How well do first-principles methods describe CsErZnTe3 (Cmcm)?

Density: calculated: r²SCAN+rVV10 5.91 g/cm³; DFT-HSE06 5.64 g/cm³; DFT-r2SCAN 5.7 g/cm³; HSE06+D3 6.22 g/cm³; HSEsol 5.94 g/cm³ | expt.: 5.916 g/cm³ (orthorhombic, 153 K, calculated from X-ray cell)
Volume: calculated: r²SCAN0 36.26 Å³/atom; DFT-HSE06 36.74 Å³/atom; r²SCAN+rVV10 35.04 Å³/atom; BEEF-vdW 37.84 Å³/atom; DFT-PBEsol 34.52 Å³/atom; DFT-r2SCAN 36.36 Å³/atom; B3LYP 39.22 Å³/atom; DFT-PBE 37.2 Å³/atom; vdW-DF3-opt2 34.73 Å³/atom; BLYP 40.4 Å³/atom; PBE0 36.66 Å³/atom; revPBE+D3 34.38 Å³/atom; RPBE 39.86 Å³/atom; optB86b-vdW 34.92 Å³/atom | expt.: 35.01 Å³/atom (153 K, diffraction)
Band gap: calculated: r²SCAN+U, with Er³⁺ and U = 5 eV, on the r²SCAN+rVV10 structure 1.64 eV | expt.: 2.12 eV (approximate value)